According to SevenNet-0 (machine-learned potential), rhombohedral In$_{2}$GeS (space group R3m) has a c$_{44}$ of 10.04 GPa, a ν (Hill average) of 0.386, a longitudinal acoustic velocity (polycrystalline average) of 3.225 km s⁻¹, a polycrystalline shear wave velocity of 1.392 km s⁻¹ and a Debye temperature from elastic constants of 152.1 K. According to PBEsol, rock-salt HfN (space group Fm$\bar{3}$m) has a c$_{44}$ of 126.5 GPa, a ν (Hill average) of 0.254, a longitudinal acoustic velocity (polycrystalline average) of 6.093 km s⁻¹, a polycrystalline shear wave velocity of 3.500 km s⁻¹ and a Debye temperature from elastic constants of 515.5 K. In the lab, it shows a C44 of 150 GPa (rock salt), a Poisson's ratio of 0.28 (sound velocity) and a Debye temperature of 421 K (calorimetric). At the HSE06@PBE level, orthorhombic W$_{2}$MoO$_{9}$ (space group Cmmm) (under uniaxial strain of -2% in the [010] direction) shows a computed band gap of 1.88 eV. At the GW (G0W0 from PBE) level, TaVO5 (space group Pm) (at 10 GPa) shows a computed minimum vertical band gap of 2.674 eV.